Computed values

| compound | space group | system | expt. | functional | remark | result |
|---|---|---|---|---|---|---|
| β-TaNO | P2₁/c, No. 14 | - | optical gap = 2.4 eV (at an unstated temperature, by diffuse reflectance) | rVV10 | - | computed band gap 1.95 eV |
| ZnI2 | P42/nmc | sheet, 2 layers | - | LDA | - | ionization potential 5.97 eV |
| Hg1 Pd2 Sb1 | Fm-3m, No. 225 | point defect Pd_Hg⁰, periodic cell with 32 atoms | - | LDA | doubtful | density of states within about 0.4 eV of the Fermi level 0.372 states/eV per atom |
| Ga1 In3 Se8 Tl4 | P-42m, No. 111 | - | - | r²SCAN | - | volume 28.4 Å³ per atom |
| K1 Sb2 | C2/m, No. 12 | (010)-oriented surface, 8.4 Å thick layer | - | r²SCAN | - | surface energy 0.33 J/m² |
| Al1 As1 In1 P1 | R3m, No. 160 | (11-20)-oriented surface, 10.3 Å thick layer | - | MACE-MPA-0 (machine-learned potential) | - | surface energy 0.50 J/m² |
| Pb2Sn2SeS5 | - | sheet | - | SCAN | doubtful | electron affinity 6.63 eV |
| C1 N1 Zr2 | P4/nmm, No. 129 | point defect Cᵢ⁰, 32 atoms per supercell, pure elements as reference | - | LDA | doubtful: it includes the strain energy of another functional's geometry | formation energy 4.06 eV |
| Ru | - | film, in (10-10) orientation,, thickness: approx. 7 Å | - | revPBE | - | density of states within about 0.2 eV of the Fermi level 1.469 states/eV per atom |
| C1 O2 | - | film, in (0001) orientation,, thickness: approx. 8 Å | - | PW91 | - | electron affinity 3.92 eV |
| Cd6Te2S3Se | Cm | - | - | PET-OMat-S (machine-learned potential) | - | bulk modulus 44 GPa |
| Ba2 Nb1 O6 Ti1 | P4/mmm, No. 123 | - | - | GGA-PBE | - | volume 13.6 Å³ per atom |
| Te | P3121 | (0001) surface, 10.0 Å film | Te (P3121): work function = 4.8 eV (photoelectric) | GGA-PBE | - | work function 4.50 eV |
| C2 Si1 Sn1 | R3m, No. 160 | point defect Pb_Si, sublattice concentration 1/7 | - | GGA-PBEsol | doubtful: it includes the strain energy of another functional's geometry | substitution energy 2.72 eV |
| Ga4NAs2Sb | Pmm2 | Cd substituting for Ga (next to 2 N), 1 in 16 | - | PET-MAD-S 1.6 (machine-learned potential) | - | substitution energy -0.18 eV |
| As3 Cd2 Na5 | I4/mmm, No. 139 | point defect V_Cd⁰, 30 atoms per supercell, pure elements as reference | - | GGA-PBEsol | - | formation energy 1.57 eV |
| Mn1 Ni1 Te2 | R-3m, No. 166 | (11-20)-oriented surface, 5.7 Å thick layer | - | GGA-PBEsol | - | density of states within about 0.2 eV of the Fermi level 0.519 states/eV per atom; spin polarisation near the Fermi level 2.46 %; largest spin moment on one atom 3.957 μB |
| Mo1 N2 Ta1 | P-3m1, No. 164 | (10-10)-oriented surface, 9.9 Å thick layer | - | LDA | - | density of states within about 0.2 eV of the Fermi level 0.395 states/eV per atom |
| C4 Ti2 W1 Zr1 | R-3m, No. 166 | (11-20)-oriented surface, 4.7 Å thick layer | - | GGA-PBEsol | - | mean distance to the nearest neighbour 2.106 Å; distance between the film's outermost nuclei 3.149 Å; shortest distance between two atoms 2.038 Å |
| B1 Ca3 N3 | P4/mmm, No. 123 | (110)-oriented surface, 12.5 Å thick layer | - | HSE06@PBE | - | computed band gap 1.68 eV |
| Ge1 Si7 | Pm, No. 6 | point defect Ga_Si (site 7 of 7), sublattice concentration 1/28 | - | PET-OMat-S (machine-learned potential) | - | substitution energy 0.36 eV |
| La1 Si4 Sr1 | P2/c, No. 13 | - | - | LDA | - | formation energy -0.59 eV per atom |
| HfTaSe4 | P-3m1 | - | - | LDA | - | density of states within about 0.4 eV of the Fermi level 0.353 states/eV per atom |
| Ge3 Sn1 | Pmn2₁, No. 31 | point defect Snᵢ⁰, tin-rich, 32 atoms/cell | - | r²SCAN+D3(BJ)-ATM | - | formation energy 2.85 eV |